Calculated properties

In the lab, BiTeI (P-3m1) shows a band gap of 0.38 eV. Calculations on BiTeI in P3m1 with HSE06, corrected for spin-orbit coupling yield a theoretical least direct gap of 0.73 eV.

Calculations on Tl2Te in C2/c, monoclinic with revPBE (remark: it relaxed far from the starting structure) yield a theoretical least direct gap of 0.86 eV.

With r2SCANh, we obtain for InTlP2Se6 in P-1, triclinic (structure relaxed with r2SCAN+rVV10) a theoretical least direct gap of 2.41 eV.

When CdGeAs2 (I-42d) is measured, the band gap is 0.55 eV (chalcopyrite). Calculations on chalcopyrite CdGeAs2 (structure relaxed with r2SCAN+rVV10) with G0W0@r2SCAN, plus r2SCAN's shift by spin-orbit coupling yield a theoretical least direct gap of 0.37 eV.

Calculations on ZrSeS in P3m1, trigonal with hybrid DFT (HSE06) yield a theoretical least direct gap of 2.08 eV.

Experiment gives SnBaS2 (P21/c) a band gap of 2.4 eV (monoclinic). With G0W0@r2SCAN, we obtain for SnBaS2 in P2_1/c, monoclinic (structure relaxed with r2SCAN+rVV10) a theoretical least direct gap of 2.95 eV.

With hybrid DFT (HSE06), we obtain for PbFe12O19 in P63/mmc a theoretical least direct gap of 3.13 eV.

Calculations on HgBaS2 in Pmc2_1, orthorhombic (structure relaxed with r2SCAN+rVV10) with DD-r2SCANH with spin-orbit coupling yield a theoretical least direct gap of 2.35 eV.

With CAM-B3LYP, we obtain for YCd4O(BO3)3 in Cm (on the r2SCAN structure) a theoretical least direct gap of 7.09 eV.

With r2SCANh, we obtain for CaI2 in P-3m1, trigonal (structure relaxed with r2SCAN+rVV10) a theoretical least direct gap of 5.39 eV.

Calculations on Nb2Cs3AsSe11 in Cc, monoclinic with revTPSS yield a theoretical least direct gap of 1.40 eV.

Experimentally, Fe4CeP12 (Im-3) has a band gap of 0.13 eV (filled skutterudite, single crystal, fit to activated behaviour). Calculations on filled skutterudite Fe4CeP12 in Im-3, cubic with vdW-DF2 yield a theoretical least direct gap of 0.33 eV.